Calculated properties

In4Se3S (P3m1) / r²SCAN+D3(BJ) / average volume per atom: 29 Å³ per atom
monoclinic ordered VGe0.5Si1.5 (C2) / r2SCAN / density of electronic states g(E) within roughly 0.2 eV on either side of the Fermi level: 0.464 states/eV per atom
monoclinic ordered Sn0.125Si0.875C (Cm) / GFN1-xTB (tight binding) / conduction-band effective mass: 0.60 mₑ
Ga2AlSbAs2 (Imm2) / PBE / ΔHf: -0.3 eV/atom
cubic Li2CuSb (lithium copper antimonide) (F-43m), (001) biaxial strain, ε = +1% / PBEsol / theoretical density: 5.362 g/cm3 / average nearest-neighbor distance ⟨dNN⟩: 2.716 Å / minimum first-shell coordination distance d_min of Li: 2.716 Å / first-shell Li bond distance (max.): 2.716 Å / lattice strain Δd/d0 of the (001) planes: -1.112 %
C, sheet, +2.4% biaxial strain in its plane / LCBOP (force field) / lowest q = 0 optical phonon frequency ν_opt (minus sign if imaginary): 831.1 cm-1
CaSnO3 (R-3), at 12 GPa / rigid-ion Morse (force field) / average volume per atom: 12 Å³ per atom [expt.: CaSnO3 (R-3) at ambient pressure: volume 13.29 Å³/atom (diffraction)]
monoclinic Sr3HfCr2O9 (strontium hafnium chromium oxide) (C2/m) / r2SCAN / maximum site-projected spin moment: 2.010 Bohr magnetons
norsethite BaMgC2O6 (R-3m) / r2SCAN / mh* (harmonic average over directions): 1.860 mₑ
SnHfSiO6 (P2), -1% uniaxial strain along [010] / PBEsol / first-shell Si bond distance (max.): 1.625 Å / avg. transverse strain εT: 0.455 %
cubic TlSrLaWO6 (F-43m) / PET-OMat-S (machine-learned potential) / average volume per atom: 16 Å³ per atom
hcp lanthanum / r2SCAN / a-axis lattice constant: 3.823 Å / lattice parameter c: 6.002 Å / theoretical density: 6.072 g/cm3 / average nearest-neighbor distance ⟨dNN⟩: 3.725 Å / minimum first-shell coordination distance d_min of La: 3.725 Å / first-shell La bond distance (max.): 3.823 Å [expt.: La (α, hexagonal, P63/mmc): density 6.19 g/cm³ (293 K)]
monoclinic Se (selenium) (C2/m) / PBE+rVV10L (remark: doubtful: the k-mesh, or the interpolation on it, may be too coarse) / density of electronic states g(E) within roughly 0.2 eV on either side of the Fermi level: 0.150 states/eV per atom
rhombohedral ordered In0.25Ga0.75P (R3m), [1-100] axis strained by +2.4%, remaining dimensions unchanged / LDA / mh* (harmonic average over directions): 0.187 mₑ / strain energy: 5.676 meV atom⁻¹ / uniaxial tensile stress (negative in compression): 3.528 GPa
hexagonal Ru-Ir compound RuIr (P-6m2), (10-10) biaxial strain, ε = +1% / WC / density of electronic states g(E) within roughly 0.2 eV on either side of the Fermi level: 0.898 states/eV per atom / Fermi velocity averaged over the Fermi surface: 5.486 10⁵ m/s
trigonal Sb2AlP2As (P3m1) / PET-MAD-S 1.6 (machine-learned potential) / ΔHf: 0.0 eV/atom
rhombohedral Ca2SrP2O8 (R-3m), +3.6% [0001] uniaxial strain / PBEsol+D3(BJ) (remark: doubtful) / mh* (harmonic average over directions): 1.742 mₑ
trigonal Sn4C9Si3 (P3m1), at p = 4 GPa / PBE / density of electronic states g(E) within roughly 0.4 eV on either side of the Fermi level: 0.170 states/eV per atom
YSc2N3 (Immm) / PET-OMat-S (machine-learned potential) (remark: without LO-TO splitting) / top zone-centre optical mode: 531 cm-1
GaBNP (P3m1) / PBEsol / calculated VBM–CBM gap: 0.4 eV
orthorhombic Sc4YN5 (scandium yttrium nitride) (Immm) / SevenNet-0 (machine-learned potential) (remark: without LO-TO splitting) / top zone-centre optical mode: 633 cm-1
hexagonal ZrFe6Ge6 (zirconium iron germanide) (P6/mmm), (11-20) biaxial strain, ε = -1.2% / r2SCAN / net magnetization: 1.1 μ_B/atom
trigonal YScAlN3 (yttrium scandium aluminum nitride) (P3m1) / r²SCANh / calculated VBM–CBM gap: 1.3 eV
orthorhombic Hf2NbTi2C5 (hafnium niobium titanium carbide) (Imm2), biaxially strained by +2% in the (001) plane, cell otherwise fixed / PET-OMat-S (machine-learned potential) / strain energy: 16.34 meV atom⁻¹ / mean biaxial stress (tension positive): 10.98 GPa